crystal & symmetry & system & theory & remark & computed band gap [eV] & expt. \\
\hline
BaSr2Hf3O9 & P-3m1 & on the lattice of BaSr2Ti3O9 & mBJ & - & 5.44 & - \\
rutile SnO2 & P42/mnm & -1% uniaxial strain along [001] & PBE0@PBE & - & 3.51 & unstrained SnO2 (P42/mnm): band gap 3.6 eV (300 K, optical) \\
rhombohedral CdZnSSe & R3m & - & r2SCAN meta-GGA & - & 1.16 & Cd0.5Zn0.5S0.5Se0.5 (wurtzite, P63mc): band gap 2.45 eV (film, 300 K, optical transmission) \\
tetragonal BaPbSn₂O₆ & P4/mmm & - & B3LYP & - & 3.21 & - \\
WMoS3Se & P3m1 & +2% biaxial strain in the (0001) plane & rev-vdW-DF2 & - & 0.66 & - \\
orthorhombic W₃MoO₁₂ & Pmm2 & -0.8% equibiaxial strain in (001) & HSE06 hybrid DFT & - & 1.48 & - \\
Na2AlBC2 & P-6m2 & - & LAK & doubtful: so small a gap may close between the k-points & 0.03 & - \\
orthorhombic CdMg₃STe₃ & Pmm2 & - & DFT (PBE) & - & 1.41 & - \\
orthorhombic W₅MoN₆ & Pmm2 & strained +2.25% in shear between [010] and [001] & WC & - & 0.00 & - \\
Pb6S5Se & P-3m1 & +4.5% biaxial strain in the (0001) plane, other dimensions held & DFT (PBE) & - & 0.51 & - \\
orthorhombic GaVO₄ & Cmmm & at a pressure of 15 GPa & r2SCAN meta-GGA & - & 0.68 & - \\
anti-K2NiF4-type Sr₄P₂O & - & - & DFT (PBE) & - & 1.24 & - \\